* Al1 Se1 Te1 (No. 1), cell parameters taken from ScTeSe: hybrid DFT (HSE06) theoretical smallest direct gap 1.546 eV
* η-AuSn4 (No. 68), -0.8% uniaxial strain parallel to [001]: MACE-MPA-0 (machine-learned potential) min. optical phonon freq. at Γ (imag. as negative) 16.34 cm-1
* Al3 Ga2 P2 Sb3 (No. 160), under 3 GPa: DFT (PBEsol) volume per atom 24.2 Å³ per atom
* CdZn3Te4 (R3m): GW (G0W0@r2SCAN) theoretical smallest direct gap 2.031 eV
* rock-salt ScSe, (110)-plane biaxial strain: +1.5%: optB88-vdW volume per atom 20.8 Å³ per atom; vs experiment: unstrained ScSe (Fm-3m): volume 20.09 Å³/atom (diffraction)
* cubic double perovskite Sr2AlNbO6, (111)-plane biaxial strain: +2%: hybrid DFT (HSE06) theoretical energy gap 4.42 eV
* Co1 Pd5 (No. 189), ε_biax = +2.25% in the (10-10) plane, all other strains zero: DFT (PBEsol) net spin moment 0.65 μB per atom
* Se2 Sn1 (No. 166), under 6 GPa: r2SCAN+rVV10 length of lattice vector a 3.739 angstrom, unit-cell edge length c 17.38 angstrom, theoretical density 6.550 g/cm3, mean nearest-neighbour distance 2.669 angstrom, shortest Se–neighbor distance in the first coordination shell 2.669 angstrom, distance from Se to its farthest first-shell neighbor 2.669 angstrom; vs experiment: Se2 Sn1 (trigonal, P-3m1) at ambient pressure: density 6.01 g/cm³
* BaMgAg2V2O8 (P-3), +1.5% uniaxial strain along [1-100]: HLE16 theoretical smallest direct gap 3.450 eV
* Ni2AuIn (P4/mmm), on the lattice of Pd2AuIn: DFT (PBEsol) net spin moment 0.00 μB per atom
* SrMgCu2Zn2 (P-3m1): HSE12s volume per atom 20.5 Å³ per atom
* D022 TaPd3 (I4/mmm): DFT (PBEsol) min. optical phonon freq. at Γ (imag. as negative) 128.0 cm-1
* MgZn5Se6 (P3m1): PET-OMAD-S (machine-learned potential) min. optical phonon freq. at Γ (imag. as negative) 28.38 cm-1
* Sn3S2Se4 (P-3m1), +3% biaxial strain in the (0001) plane: rVV10 (remark: doubtful: it relaxed to a cell whose proportions differ from the given one's by over 8%) min. optical phonon freq. at Γ (imag. as negative) 22.33 cm-1
* Ni1 Si1 (No. 71): HISS (remark: doubtful: it relaxed to a cell whose proportions differ from the given one's by over 8%) electronic density of states near the Fermi level (within about 0.2 eV) 0.237 states/eV per atom, average Fermi velocity 7.680 10⁵ m/s
* Ge2 Mo3 Si1 Ta3 (No. 189): HSE12s theoretical energy gap 0.00 eV
* B2NAs (P-4m2), -1.6% uniaxial strain along [001]: GFN1-xTB (tight binding) volume per atom 9.5 Å³ per atom
* Cs1 Nb1 O3 (No. 160): LDA (VWN) electron effective mass m* 1.70 m_e
* S2 Te3 Zn5 (No. 44): N12 ΔE_f -0.50 eV per atom
* Au2 K1 Sb1 Se4 (No. 121), cell parameters taken from KAg2SbSe4: BEEF-vdW electronic density of states near the Fermi level (within about 0.2 eV) 0.274 states/eV per atom
* Au1 Mg1 Pt1 Sc1 (No. 216), cell parameters taken from MgScPtCu: DFT-LDA electronic density of states near the Fermi level (within about 0.2 eV) 0.424 states/eV per atom, average Fermi velocity 8.897 10⁵ m/s
* AlGa3S6 (P1): DFT (r2SCAN) electron effective mass m* 0.32 m_e
* Nb5VIn2 (I4/mmm): WC electronic density of states near the Fermi level (within about 0.2 eV) 0.611 states/eV per atom
* Bi2 Br1 Cl1 Mg2 S4 (No. 8): DFT (r2SCAN) (remark: without LO-TO splitting) maximum zone-center phonon frequency (no LO-TO splitting) 333 cm-1
* Co2 Ge2 Pb1 (No. 164): DFT-LDA single-crystal elastic constant C33 344.1 GPa, single-crystal elastic constant C44 44.95 GPa, ν_VRH 0.406, longitudinal wave velocity of the polycrystalline aggregate 4.026 km s⁻¹, shear sound speed (polycrystalline) 1.602 km s⁻¹, Debye temperature from elastic constants 217.6 K
* Hf2 Pd1 W1 (No. 123), +1.5% uniaxial strain parallel to [110]: hybrid DFT (HSE06) min. optical phonon freq. at Γ (imag. as negative) 84.30 cm-1
* Ba2 Nb1 O7 Ta1 (No. 8): DFT (PBEsol) m_h* (harmonic average over directions) 2.514 m_e, G_VRH 15.53 GPa, E_VRH 42.56 GPa, largest normal-mode wavenumber at the simulation cell's Brillouin-zone center 897.1 cm-1, ν_VRH 0.370, longitudinal wave velocity of the polycrystalline aggregate 3.889 km s⁻¹
* Ni4 Sc1 Zn1 (No. 216): SevenNet-0 (machine-learned potential) volume per atom 12.9 Å³ per atom
* Co1 Mn3 (No. 221): PET-OMAD-S (machine-learned potential) G_VRH 147.1 GPa, E_VRH 376.0 GPa, single-crystal elastic constant C11 397.6 GPa, single-crystal elastic constant C12 223.8 GPa, single-crystal elastic constant C44 209.3 GPa, ν_VRH 0.278
* Ag1 In1 Zr1 (No. 194): hybrid DFT (HSE06) min. optical phonon freq. at Γ (imag. as negative) 61.13 cm-1
* Mg5 Se4 Te1 (No. 160): DFT (PBEsol) volume per atom 27.5 Å³ per atom
* In2 Pt3 Te2 (No. 166): DFT (PBEsol) B_0 91 GPa